| compound | symmetry | case | method | magnetic moment per atom [μB per atom] | measured |
|---|---|---|---|---|---|
| FePd2Pt | Fmmm | - | DFT (r2SCAN) | 1.06 | - |
| CrIr10Ta | C2/m | - | DFT (r2SCAN) | 0.09 | - |
| L10 FePt | - | +2% [100] uniaxial strain | DFT (PBEsol) | 1.63 | unstrained FePt (P4/mmm): net moment = 1.7 μB/atom |
| CuHg3Ti4 | I4/mmm | - | PBEsol+SOC | 0.35 | - |